Computed values

PET-OMat-S (machine-learned potential) predicts that monoclinic Pt2PdCoSi4 [#6] has a cell volume per atom of 14.3 Å³/atom. PET-OMat-S+D3(BJ) (machine-learned potential) gives monoclinic BaLaBiCl8 [#5] (-1% uniaxial strain along [010]) a cell volume per atom of 26.0 Å³/atom. GFN1-xTB (tight binding) predicts that W2S3Se [Cm] (-2% biaxial strain in the (100) plane) has a cell volume per atom of 16.8 Å³/atom. BLYP gives rhombohedral Ga2NP [#160] (at 9 GPa) a cell volume per atom of 15.8 Å³/atom. DFT-r2SCAN gives orthorhombic InAlNAs [#25] a cell volume per atom of 18.2 Å³/atom. PET-OMat-S (machine-learned potential) gives TaNbTiN3 [P-62c] a cell volume per atom of 11.2 Å³/atom. PET-MAD-S 1.6 (machine-learned potential) gives B2 MgTl [Pm-3m] (+0.75% biaxial strain in the (001) plane) a cell volume per atom of 24.0 Å³/atom. When unstrained MgTl (Pm-3m) is measured, the volume is 23.88 Å³/atom (diffraction). rigid-ion Morse (force field) gives orthorhombic Ba3ZrTi2O9 [#25] (at 3 GPa) (remark: doubtful) a cell volume per atom of 13.3 Å³/atom. PET-OMat-S (machine-learned potential) predicts that tetragonal Sr2ZrTiO6 [#123] (at 12 GPa) has a cell volume per atom of 12.5 Å³/atom. DFT-PBE predicts that IrCo2 [I4/mcm] has a cell volume per atom of 13.6 Å³/atom. PET-MAD-S 1.6 (machine-learned potential) gives trigonal Cd3BeS3Se [#156] a cell volume per atom of 23.3 Å³/atom. PET-OMat-S (machine-learned potential) gives α-LiAlO2 [#166] a cell volume per atom of 8.3 Å³/atom. As measured, LiAlO2 (P41212) has a volume of 10.43 Å³/atom (345 K, diffraction). vdW-DF-cx gives monoclinic Sr4ICl7 [#6] a cell volume per atom of 26.7 Å³/atom. PET-OMat-S (machine-learned potential) predicts that Cu (at 4 GPa) has a cell volume per atom of 11.5 Å³/atom. Experiment gives Cu (Fm-3m) at ambient pressure a volume of 11.60 Å³/atom (diffraction). DFT-PBEsol gives SnSi2Ge3 [Imm2] a cell volume per atom of 23.5 Å³/atom. DFT-PBEsol gives cubic ZrPtGe [#216] (at 6 GPa) a cell volume per atom of 18.6 Å³/atom. Experimentally, ZrPtGe (Pnma) at ambient pressure has a volume of 16.91 Å³/atom (295 K, diffraction). PET-OMAD-S (machine-learned potential) gives orthorhombic TaNbO5 [#26] (+1.5% uniaxial strain along [010]) a cell volume per atom of 17.7 Å³/atom. DFT-r2SCAN gives orthorhombic TaNbAsP [#25] (+1.5% biaxial strain in the (001) plane) a cell volume per atom of 16.9 Å³/atom. DFT-PBE predicts that trigonal Mg2Hg3Zn3S8 [#156] (-2% biaxial strain in the (0001) plane) has a cell volume per atom of 22.8 Å³/atom. PET-MAD-S 1.6 (machine-learned potential) gives trigonal PbNbCSn [#156] a cell volume per atom of 21.1 Å³/atom. DFT-r2SCAN predicts that Rh2O3(II)-type In2O3 (+0.5% biaxial strain in the (001) plane) has a cell volume per atom of 12.5 Å³/atom. As measured, unstrained In2O3 (R-3c) has a volume of 12.61 Å³/atom (diffraction). MACE-MPA-0 (machine-learned potential) gives monoclinic Sc2Al3B3N8 [#6] (at 2 GPa) a cell volume per atom of 9.4 Å³/atom. SevenNet-l3i5 (machine-learned potential) predicts that tetragonal BaSnO2S [#123] (at 1.5 GPa) has a cell volume per atom of 18.2 Å³/atom. DFT-PBE gives monoclinic CdAlGaS4 [#3] (+1% uniaxial strain along [100]) a cell volume per atom of 23.5 Å³/atom.